Simulation summary

HSE12+SOC run on 1T-platinum ditelluride, -1% strain applied along the [11-20] axis finished: mean atomic volume = 25.9 Å³/atom; vs experiment: unstrained PtTe2 (P-3m1): volume = 24.43 Å³/atom (diffraction)
PBEsol+U run on zirconium silicate in P63mc finished: mean atomic volume = 23.4 Å³/atom; vs experiment: ZrSiO4 (I41/amd): volume = 10.88 Å³/atom (diffraction)
LDA run on barium metaplumbate in R-3 finished: mean atomic volume = 17.1 Å³/atom; vs experiment: BaPbO3 (C2/m): volume = 15.47 Å³/atom (diffraction)
MACE-MPA-0 (machine-learned potential) run on CaSe2 in C2/c (remark: doubtful) finished: mean atomic volume = 26.2 Å³/atom
PET-MAD-S 1.6 (machine-learned potential) run on PbSSeSn in R-3m, -3% biaxial strain parallel to (0001) finished: mean atomic volume = 26.4 Å³/atom
PBEsol run on ordered K0.5Rb0.5TlO in Cm finished: mean atomic volume = 24.1 Å³/atom
MS-PBEl run on CdGaSbS in R3m finished: mean atomic volume = 27.7 Å³/atom
r²SCANh run on CdZn3Se2STe in Cm finished: mean atomic volume = 24.7 Å³/atom